First-principles data

HSEsol+SOC run on RbFr2H3 (space group I4/mmm), (100)-plane biaxial strain: -3%, cell clamped out of plane finished: calculated energy band gap = 2.78 eV
vdW-DF-cx run on AuPdTi (space group I4mm), (110) in-plane biaxial strain of -1.5% finished: lowest Γ-point phonon frequency excluding acoustic modes (imaginary reported as negative) = 131.3 1/cm
GGA-PBEsol run on AlGaZn2Y (space group Imm2) finished: longitudinal wave velocity of the polycrystalline aggregate = 5.287 km s⁻¹, isotropic aggregate V_S = 3.119 km s⁻¹, Debye temperature Θ_D from the average sound velocity = 395.2 K
GGA-PBEsol run on TaVMoRu (space group P4mm) finished: lowest Γ-point phonon frequency excluding acoustic modes (imaginary reported as negative) = 126.6 1/cm
EV93 run on TiO2 (space group P3221) finished: calculated energy band gap = 3.60 eV [expt.: TiO2 (anatase, I41/amd): band gap 3.2 eV]
GGA-PBEsol run on Zn3Mg3S2Te4 (space group P3m1) finished: effective mass of electrons = 0.20 m0
r2SCAN+SOC run on GaNa2F5 (space group P4/mmm) finished: formation energy = -2.87 eV/atom
r²SCAN run on W2B (ditungsten boride) (space group I4/mcm), uniaxially strained by +1.5% along [100] (remark: without LO-TO splitting) finished: highest phonon wavenumber at q = 0 (without LO–TO splitting) = 586 1/cm
SOGGA11 run on In5PAs4 (space group I-4m2) finished: average volume per atom = 28.4 Å³ per atom
AM05 run on wurtzite indium nitride (space group P63mc) (remark: doubtful: the result may have an error that comes from the set-up or the analysis; without LO-TO splitting) finished: highest phonon wavenumber at q = 0 (without LO–TO splitting) = 556 1/cm [expt.: InN (F-43m): highest zone-centre phonon 457 cm⁻¹ (film, Raman scattering)]
HSE12 run on CdTi2C (space group R3m) (remark: without LO-TO splitting) finished: highest phonon wavenumber at q = 0 (without LO–TO splitting) = 660 1/cm
GGA-PBEsol run on Al2CaC2 (space group P-3m1), at p = 4 GPa finished: average volume per atom = 12.5 Å³ per atom
SevenNet-l3i5 (machine-learned potential) run on Au2RbKCs2P2 (space group Pm) finished: average volume per atom = 34.1 Å³ per atom
HSE run on ZnSiN2 (space group I-42d), -2% biaxial strain in the (110) plane finished: calculated energy band gap = 4.50 eV
PET-OMat-S (machine-learned potential) run on V7Ge (space group Pm-3) finished: bulk modulus = 179 GPa
r2SCAN+D3(BJ)-ATM run on LaSbO4 (lanthanum orthoantimonate) (space group I41/a) finished: effective mass of electrons = 0.49 m0